compound; symmetry; system; experiment; functional; result
L10 FePt; P4/mmm; at 4 GPa; FePt (P4/mmm): ordered moment 2.8 μB (for Fe, by neutron diffraction, on a bulk sample); PBEsol+SOC; "DOS within ~0.2 eV of EF 0.657 states/eV per atom; max. atomic spin moment ms 2.782 μ_B; maximum absolute m_orb over all atomic sites 0.060 μ_B"
LaIr2Zn2; I4/mmm; +5.4% shear strain between [100] and [001]; -; LDA (VWN); DOS within ~0.2 eV of EF 0.457 states/eV per atom
Os3Si; Fm-3m; -; -; r²SCAN+rVV10; "DOS within ~0.2 eV of EF 1.231 states/eV per atom; average vF 2.934 10⁵ m/s"
NiPd3InSb; P3m1; -; -; DFT-LDA; DOS within ~0.2 eV of EF 0.587 states/eV per atom
MoPt3Si5; P3m1; -; -; r2SCAN meta-GGA; DOS within ~0.2 eV of EF 0.443 states/eV per atom
SrMgPd2Si2; P-3m1; -; -; HSE12; DOS within ~0.2 eV of EF 0.276 states/eV per atom
V7Mo2; C2/m; at 6 GPa; -; DFT-LDA; DOS within ~0.2 eV of EF 1.321 states/eV per atom
La2VAlO6; P4/mmm; -; -; DFT-LDA; "DOS within ~0.2 eV of EF 0.202 states/eV per atom; spin polarization around the Fermi energy 98.69 %; max. atomic spin moment ms 1.878 μ_B"
Gd4BiSbN4; P4/mmm; -; -; DFT (PBEsol); "DOS within ~0.2 eV of EF 0.593 states/eV per atom; spin polarization around the Fermi energy 34.88 %; Voigt–Reuss–Hill shear modulus 18.42 GPa; polycrystalline Young's modulus (Hill) 48.66 GPa; elastic stiffness coefficient c11 88.46 GPa; elastic stiffness coefficient c12 44.12 GPa"
SnSbAs2; R3m; -; -; rVV10; "DOS within ~0.2 eV of EF 0.541 states/eV per atom; average vF 5.927 10⁵ m/s; elastic stiffness coefficient c11 72.62 GPa; elastic stiffness coefficient c12 32.23 GPa; elastic stiffness coefficient c13 18.70 GPa; elastic stiffness coefficient c33 35.95 GPa"
Ca2PdCuP2; P-6m2; +2% biaxial strain in the (0001) plane, other dimensions held; -; OFR2; "DOS within ~0.2 eV of EF 0.284 states/eV per atom; ΔE vs. the undeformed cell 11.36 meV atom⁻¹; average in-plane stress (tensile positive) 4.949 GPa"
V2MoZrN4; P-6m2; -; -; r2SCAN meta-GGA; "DOS within ~0.2 eV of EF 0.599 states/eV per atom; Voigt–Reuss–Hill shear modulus 172.3 GPa; polycrystalline Young's modulus (Hill) 435.6 GPa; elastic stiffness coefficient c11 495.4 GPa; elastic stiffness coefficient c12 186.3 GPa; elastic stiffness coefficient c13 202.8 GPa"